| Compound | Symmetry | Case | measured | Theory | Remark | Result |
|---|---|---|---|---|---|---|
| CsLi2Sb | Pmmn | (100) surface, 4.8 Å film | - | r²SCAN | - | surface energy γ 0.36 J m-2 |
| AgPb2ClBr4 | C2/m | Bi_{Pb} defect, 1 out of 6 | - | vdW-DF-cx | doubtful: it includes the strain energy of another functional's geometry | energy of substitution 2.07 eV |
| YRh6Si4 | P-6m2 | neutral Rh vacancy (4-fold site), 33-atom cell | - | r2SCAN-L | - | electronic density of states near the Fermi level (within about 0.4 eV) 0.377 states/eV per atom |
| Sr2RhPtN | P4/mmm | - | - | PET-OMAD-S (machine-learned potential) | - | formation energy from the elements -0.56 eV atom⁻¹ |
| (11-20)-oriented InGa3BP5 surface | R3m | 5.7 Å thick | - | rev-vdW-DF2 | doubtful: the cells may differ in a second way, such as a distortion that only some of them made, so their differences needn't come from the stated change | CBM depth below vacuum 4.82 eV |
| RbZn2BO3Br2 | R32 | Se_{Br} defect, 1 out of 8 | - | GGA-PBEsol | - | energy of substitution 2.81 eV |
| Ag3PdAu2Sn8 | Pm | - | - | r²SCAN | - | V/N 23.5 Å³ per atom |
| Mg3Zn5S7Se | P3m1 | Al_{Zn} defect (site 5 of 5), 1 out of 15 | - | r²SCAN | - | unit cell dimension a 3.922 angstrom; unit-cell parameter c 25.44 angstrom; average bond length at the dopant site (4 nearest neighbors) 2.293 angstrom; relative change in mean atomic volume 0.598 % |
| Hg3Zn4Te7 | Cm | Ga_{Zn} defect (site 3 of 4), 12.5% Ga doping | - | EV93 | - | calculated largest eigenvalue gap in the neighborhood of the Fermi level 0.410 eV; calculated electronic gap between occupied and empty levels 0.000 eV |
| HfSb2 | P4/nmm | - | HfSb2 (Pnnm): volume 24.00 Å³/atom (diffraction) | PET-MAD-S 1.6 (machine-learned potential) | - | V/N 24.2 Å³ per atom |
| Co2FeSi | Fm-3m | Zn substituting for Si, 1 in 8 | - | AM05 | - | electronic density of states near the Fermi level (within about 0.4 eV) 1.000 states/eV per atom; near-EF spin polarization -61.29 %; net spin magnetization integrated over the cell 42.68 Bohr magnetons; maximum local spin moment 2.753 Bohr magnetons |
| Nb3Rh | Fm-3m | neutral Nb_{Rh} defect, 32-atom cell, Nb-rich growth conditions | - | r2SCAN+SOC | doubtful: it includes the strain energy of another functional's geometry | formation energy -0.43 eV |